Simulation summary

Pb3ZnS2Se2 (space group #156) / r2SCAN / ΔEf: -0.55 eV atom⁻¹
Cu2CdGeS3Te (space group Cm) / PBEsol / ΔEf: -0.35 eV atom⁻¹
Hg2SiTe4 (space group I-42m) / PBEsol+D3(BJ) / ΔEf: 0.00 eV atom⁻¹
chalcopyrite AgTlTe2 / PBEsol / ΔEf: -0.06 eV atom⁻¹; vs expt.: AgTlTe2 (I-4m2): formation enthalpy = -62.1 kJ/mol, or -0.1609 eV/atom (298 K, EMF)
ReRh5Ni2 (space group I4/mmm) / PBEsol / ΔEf: -0.03 eV atom⁻¹
CaPtP6 (space group #12) / r2SCAN / ΔEf: -0.50 eV atom⁻¹
Au3Cu2 (space group R-3m) / PET-OMAD-S (machine-learned potential) / ΔEf: 0.03 eV atom⁻¹
In3Se (space group Imm2) / SevenNet-0 (machine-learned potential) (remark: doubtful: it relaxed to a cell whose proportions differ from the given one's by over 8%) / ΔEf: -0.23 eV atom⁻¹
Mg2ZrSnN4 (space group #10) / RPA@r²SCAN / ΔEf: -0.94 eV atom⁻¹
RhCo6Pt (space group P4/mmm) / PBEsol / ΔEf: 0.02 eV atom⁻¹
PtSnMoS6 (space group #156) / RPA@r²SCAN / ΔEf: -0.55 eV atom⁻¹
Ir4ZnGa3 (space group P4/mmm) / SCAN+rVV10 (remark: doubtful: it includes the strain energy of another functional's geometry) / ΔEf: -0.40 eV atom⁻¹